First-principles data

| compound | space group | method | volume [A^3/atom] | expt. |
|---|---|---|---|---|
| Cl4 Co1 Fe1 | P$\bar{4}$2c | r2SCAN+U+rVV10 | 24.6 | - |
| Cl6 Hg1 K2 Mn1 | P$\bar{1}$ | r2SCAN+U+rVV10 | 25.8 | - |
| Au7 Ga1 Zn2 | C2/c | r2SCAN | 16.8 | - |
| Ba2CuSi | R3m | r2SCAN+rVV10 | 36.1 | - |
| H1 Pb1 Rh3 | Pm$\bar{3}$m | r2SCAN | 13.1 | - |
| SrZnMn(PO4)2 | P-1 | r2SCAN+U | 12.2 | - |
| Ba2 Br5 K1 | Immm | r2SCAN+rVV10 | 38.3 | - |
| Cu2CoF9 | C2/m | r2SCAN+U | 13.2 | - |
| Pt1 Rh3 | Pm$\bar{3}$m | r2SCAN | 14.1 | - |
| Ga2 O1 Sc4 | I4/mmm | r2SCAN | 18.5 | - |
| C$_{16}$H$_{10}$Cl$_{2}$N$_{2}$O$_{4}$ | P2$_{1}$/c | r2SCAN+rVV10 | 10.3 | - |
| Cu2 Ga2 Ni1 Pd1 Ti2 | P$\bar{4}$m2 | r2SCAN | 13.5 | - |
| Fe1 Rh6 Ru1 | P4/mmm | r2SCAN | 13.6 | - |
| LiTl2CmCl6 | P-1 | r2SCAN+rVV10 | 26.8 | - |
| CdV2O(PO4)2 | Pnma | r2SCAN+U | 11.8 | volume = 11.70 Å³/atom (diffraction) |
| B2 Fe6 Ge1 | Immm | r2SCAN | 10.4 | - |
| Cu2 Pd1 Zn1 | P4/mmm | r2SCAN | 12.8 | - |
| Ge1 N2 Si1 Ti4 | P$\bar{6}$m2 | r2SCAN | 12.5 | - |
| Zr3NiRu2Ga3 | P-62m | r2SCAN | 16.4 | - |
| Cu2 Pd2 Sb1 | R$\bar{3}$m | r2SCAN | 15.0 | - |
| Bi1 Ge2 La2 | Cmmm | r2SCAN+rVV10 | 27.0 | - |
| Fe5O4F8 | Cmmm | r2SCAN+U | 11.3 | - |
| Co3 Ir2 Ni4 | C2/m | r2SCAN | 11.6 | - |
| PbMn2SnO6 | R3 | r2SCAN+U | 12.2 | - |
| Be1 K2 S2 | Ibam | r2SCAN | 23.5 | - |
| Al1 Si1 Tc1 | P4/nmm | r2SCAN | 13.4 | - |
| elpasolite Cs$_{2}$NaLuF$_{6}$ | - | r2SCAN | 18.0 | - |
| Ca2 In1 Pt1 | P4/mmm | r2SCAN | 24.5 | - |
| Ca1 Mg5 Sn2 | Immm | r2SCAN | 25.6 | - |
| C$_{7}$H$_{10}$F$_{6}$O$_{4}$ | C2/c | r2SCAN+rVV10 | 9.1 | - |
| F6 Na1 Rh1 Tl1 | P4$_{2}$nm | r2SCAN | 15.5 | - |
| C15H11ClO | P-1 | r2SCAN+rVV10 | 9.8 | - |